{"formula": "AlAgTa6", "sg": "Pm-3", "case": "biaxially strained by +1.5% in the (001) plane, cell otherwise fixed", "xc": "SCAN", "calculated electronic band gap [eV]": 0.0}
{"formula": "delafossite-type TaCuN2", "case": "-2% uniaxial deformation along [1-100]", "xc": "PET-OMAD-S (machine-learned potential)", "average volume per atom [Å³/atom]": 12, "experiment": "unstrained TaCuN2 (R-3m): volume = 12.38 Å³/atom (293 K, diffraction)"}
{"formula": "Hf2WSiC4", "sg": "P3m1", "case": "at 2 GPa", "xc": "PET-OMAD-S (machine-learned potential)", "average volume per atom [Å³/atom]": 13}
{"formula": "ZrHf3S6Se2", "sg": "Pm", "case": "under biaxial strain of +3% in the (001) plane", "xc": "PBE+D3(BJ)", "orientationally averaged effective hole mass (harmonic average) [m₀]": 0.624, "E_strain [meV per atom]": 18.23, "average in-plane normal stress (+ tensile, − compressive) [GPa]": 4.261}
{"formula": "In4GaPAs4", "sg": "I4mm", "case": "+2.25% biaxial strain in the (001) plane", "xc": "DFT (PBE)", "length of lattice vector a [Å]": 4.081, "cell parameter along the c axis [Å]": 27.97, "mass per unit volume [g/cm3]": 6.127, "mean distance to the closest neighbouring atom [Å]": 2.727, "minimum first-shell distance around As [Å]": 2.663, "distance from As to its farthest first-shell neighbor [Å]": 2.981}
{"formula": "AgNa5F6", "sg": "P2/m", "xc": "PET-MAD-S 1.6 (machine-learned potential)", "average volume per atom [Å³/atom]": 13}
{"formula": "Sn2Cu3Ag3", "sg": "Pm", "xc": "PBE+D3(BJ)", "DOS near E_F (about ±0.2 eV) [states/eV per atom]": 0.258}
{"formula": "WO2Cl2", "sg": "Pmc21", "xc": "rev-vdW-DF2", "remark": "doubtful", "orientationally averaged effective hole mass (harmonic average) [m₀]": 1.768}
{"formula": "CoPdSi2", "sg": "P21/m", "case": "+2.25% uniaxial deformation along [100]", "xc": "DFT (PBE)", "DOS near E_F (about ±0.2 eV) [states/eV per atom]": 0.316, "E_strain [meV per atom]": 3.092, "axial stress under uniaxial loading (tensile positive) [GPa]": 3.274}
{"formula": "Ag5NS4Cl2", "sg": "Amm2", "xc": "DFT (PBE)", "average volume per atom [Å³/atom]": 21}
{"formula": "SnSSe", "case": "freestanding sheet, using the PtSSe cell parameters", "xc": "DFT (PBEsol)", "remark": "without LO-TO splitting", "highest optical phonon frequency at Γ [cm^-1]": 345}
{"formula": "AlAs", "sg": "Pa-3", "xc": "hybrid DFT (HSE06)", "calculated minimum direct energy gap [eV]": 0.995, "experiment": "AlAs (zincblende, F-43m): smallest direct gap = 3.0 eV"}